[DFT-PBEsol] CSi2N4 (space group P21/m): lattice constant a = 7.194 Å, lattice constant b = 2.757 Å, c lattice constant = 7.288 Å, density ρ = 3.273 g/cm^3, average nearest-neighbour interatomic distance = 1.576 Å, β angle of the conventional unit cell = 119.3 degrees
[SCAN] fcc Ni: electronic density of states near the Fermi level (within about 0.2 eV) = 1.109 states/eV per atom, average electron speed at the Fermi level = 3.837 10⁵ m/s, spin polarisation in the vicinity of the Fermi level = -75.33 %, highest spin magnetic moment among all atomic sites = 0.876 μB [experiment: ordered moment 0.6 μB (for Ni, reduced to saturation at 0 K)]
[DFT-r2SCAN] MgCdW2O8 (space group P2), +2.4% uniaxial strain along [001] (remark: doubtful): directional harmonic mean hole mass ⟨1/mh*⟩⁻¹ = 1.883 mₑ
[PBE+D3(BJ)] hexagonal BiNbC₂ (space group P6₃mc), pressure: 1 GPa: computed minimum direct band gap = 0.900 eV